Simulation summary

Experiment gives HfGeO4 (I41/a) a volume of 10.34 Å³/atom (diffraction). According to DFT (PBEsol), HfGeO4 in I41/amd has an average volume per atom of 11.6 A^3/atom.
According to TM, Sc3Pt2Zn in P4/mmm has an average volume per atom of 17.7 A^3/atom.
At the LAK level, ordered Ge0.125Si0.875 in P-4m2 shows an average volume per atom of 20.8 A^3/atom.
At the DFT (PBEsol) level, V2Al3 in P4/m shows an average volume per atom of 14.1 A^3/atom.
According to SevenNet-0+D3(BJ) (machine-learned potential), In2AlGaNAs3 in Cm has an average volume per atom of 21.7 A^3/atom.
Experimentally, unstrained MoS2 (R3m) has a volume of 17.73 Å³/atom (diffraction). According to r2SCAN+D3(BJ), 3R-MoS2 in R3m (-1% uniaxial strain along [1-100]) has an average volume per atom of 17.7 A^3/atom.
According to DFT-LDA, NiCo2SiGe in P-6m2 (P = 12 GPa) has an average volume per atom of 11.1 A^3/atom.
At the r2SCAN-L level, intermetallic CdIrNiPb in F-43m shows an average volume per atom of 17.4 A^3/atom.
According to DFT (PBEsol), Mg2AgGaTe4 (magnesium silver gallium telluride) in I-42m (+3% [001] uniaxial strain) has an average volume per atom of 31.8 A^3/atom.
At the HSE06 hybrid DFT level, Hf2Ta2CN3 in P3m1 shows an average volume per atom of 11.2 A^3/atom.
According to HSE06 hybrid DFT, KLaHf2O6 (potassium lanthanum hafnium oxide) in P4/mmm has an average volume per atom of 13.7 A^3/atom.
According to Hartree-Fock, NaCaLuH6 (sodium calcium lutetium hydride) in P-6 (P = 5 GPa) has an average volume per atom of 11.0 A^3/atom.
At the rVV10 level, Pt3Se4TeS in Cm shows an average volume per atom of 22.2 A^3/atom.
At the SCAN level, intermetallic CaMgAg in I4mm shows an average volume per atom of 23.9 A^3/atom.
At the HISS level, Ti2TaC3 (titanium tantalum carbide) in Immm shows an average volume per atom of 10.2 A^3/atom.
According to HSE06+D3, ordered AlSBr0.5I0.5 in Pmm2 has an average volume per atom of 24.8 A^3/atom.
At the PET-OMat-S (machine-learned potential) level, RbCrTeS in Cm shows an average volume per atom of 26.9 A^3/atom.
At the PET-OMAD-S (machine-learned potential) level, intermetallic YAgAu2 in P4/mmm shows an average volume per atom of 19.6 A^3/atom.
At the PET-OMAD-S (machine-learned potential) level, intermetallic Ta2Ti5 in I4/mmm shows an average volume per atom of 16.8 A^3/atom.
At the r2SCAN+SOC level, intermetallic HfCuIn in P63/mmc shows an average volume per atom of 18.1 A^3/atom.
At the HSE06 hybrid DFT level, GaAl6Sb3As4 in C2/m shows an average volume per atom of 20.5 A^3/atom.
At the PET-OMat-S (machine-learned potential) level, intermetallic Ta2W4Nb in R-3m shows an average volume per atom of 16.9 A^3/atom.
At the PET-OMat-S (machine-learned potential) level, intermetallic Ag5Sn in P-62m ((0001) plane strained biaxially by -2%) shows an average volume per atom of 18.5 A^3/atom.
At the PET-OMat-S (machine-learned potential) level, TaNbW2BC in P1 shows an average volume per atom of 13.6 A^3/atom.
At the r2SCAN meta-GGA level, intermetallic NbAg2 in P6/mmm shows an average volume per atom of 17.1 A^3/atom.
According to r2SCAN meta-GGA, Y3PtAl3Si2 in P-62m has an average volume per atom of 19.3 A^3/atom.
Measurements on unstrained SrC2 (I4/mmm) find a volume of 19.09 Å³/atom (diffraction). At the SevenNet-l3i5 (machine-learned potential) level, CaC2-type strontium carbide ((110) plane strained biaxially by +2.4%) shows an average volume per atom of 20.0 A^3/atom.
According to PET-OMAD-S (machine-learned potential), intermetallic IrIn6 in P4/mmm ((001) plane strained biaxially by -1%) has an average volume per atom of 23.2 A^3/atom.
According to DFT (PBEsol), MgAuP in P4/nmm has an average volume per atom of 17.6 A^3/atom.
According to r2SCAN meta-GGA, sodium azide in R-3m (R-3m before relaxation) has an average volume per atom of 14.2 A^3/atom.
At the r2SCAN meta-GGA level, ordered Cs0.5K0.5BeBr3 in Cm ((100) plane strained biaxially by -1.5%) shows an average volume per atom of 31.7 A^3/atom.
According to SOGGA, intermetallic CoPd3 in P4/mmm ((001) plane strained biaxially by +1%) has an average volume per atom of 13.6 A^3/atom.